DFT results

When orthorhombic Ge₃Si₃N₈ (No. 44) (+1.5% uniaxial strain along [100]) is calculated with PBE+D3(BJ), the electron band mass is 0.37 m₀. When B2 RuTi is calculated with DFT-PBEsol (remark: doubtful: it includes the strain energy of another functional's geometry), the formation energy per atom is -0.77 eV per atom. When RuTi (Pm-3m) is measured, the formation enthalpy is -154 kJ/mol (by calorimetry). When rhombohedral Ga₃In₂P₅ (No. 160) is calculated with DFT-PBE, the density ρ is 4.274 g cm⁻³, the average nearest-neighbor distance is 2.419 Å, the lattice parameter a is 4.020 Å, the unit-cell parameter c is 49.44 Å and the ⟨dNN⟩ (In site, 4-fold coordination) is 2.530 Å. We ran PET-OMat-S (machine-learned potential) on monoclinic Fe₉CoPtPd (No. 6) and found that its V/N is 12.6 Å³/atom.